Computed values

Crystal  Symmetry  Functional  Result  expt.
vacancy-ordered double perovskite Cs2TeI6  -  r2SCAN  lattice parameter a 11.903 Å  a = 11.72 Å (cubic)
delafossite CuGaO2  R-3m  LDA  lattice parameter a 2.936 Å; c 16.923 Å  a = 3.028, c = 17.112 Å (diffraction)
LaSbS2Br2  P21/c  LAK  lattice parameter a 8.899 Å; b-axis length 9.419 Å; c 18.045 Å; β 103.95 degrees  -
CaIrO3  Cmcm  HSE06+D3  lattice parameter a 3.141 Å; b-axis length 9.718 Å; c 7.181 Å  a = 3.145, b = 9.864, c = 7.298 Å (295 K, synchrotron powder X-ray diffraction, on the paper's own axes)
cubic SrF2  Fm-3m  PBE  lattice parameter a 5.857 Å  a = 5.8 Å (diffraction)
Mn3Ta2O8  I41/a  PBE+U  lattice parameter a 11.432 Å; c 9.953 Å  a = 11.273 Å (tetragonal anion-deficient fluorite-related, 300 K, powder neutron diffraction)
H3PO4  P2_1/c  vdW-DF-cx  lattice parameter a 5.820 Å; b-axis length 4.790 Å; c 11.775 Å; β 96.10 degrees  -
MnP-type CoP  -  r²SCANh  lattice parameter a 5.010 Å; b-axis length 3.229 Å; c 5.509 Å  a = 5.08, b = 3.28, c = 5.59 Å (powder X-ray diffraction, on the paper's own axes)
K3B6O10Cl  R3m  revPBE+D3  lattice parameter a 10.161 Å; c 8.875 Å  a = 10.062, c = 8.836 Å (X-ray diffraction)
Re2Al  I4/mmm  PBEsol  lattice parameter a 2.972 Å; c 9.577 Å  a = 2.98, c = 9.58 Å (powder)
KV4O10  Cmcm  r²SCAN0  lattice parameter a 3.606 Å; b-axis length 11.507 Å; c 18.817 Å  a = 3.678, b = 11.612, c = 18.633 Å (diffraction, on the paper's own axes)
NaCl-type KBr  -  vdW-DF2  lattice parameter a 6.681 Å  a = 6.57 Å (cubic)
1T-CrTe2  P-3m1  MS2  lattice parameter a 3.795 Å; c 6.042 Å  a = 3.788, c = 6.103 Å (powder X-ray diffraction)
SbTeI  C2/m  PBEsol  lattice parameter a 13.767 Å; b-axis length 4.206 Å; c 9.164 Å; β 128.96 degrees  a = 13.698, b = 4.229, c = 9.191 Å (monoclinic, single crystal, single-crystal XRD, on the paper's own axes)
MoBr3  Pmmn  PBEsol  lattice parameter a 5.991 Å; b-axis length 11.716 Å; c 6.793 Å  a = 6.077, b = 11.442, c = 6.605 Å (X-ray diffraction, on the paper's own axes)
cubic perovskite KNiF3  -  LDA  lattice parameter a 3.903 Å  a = 4.01 Å (perovskite)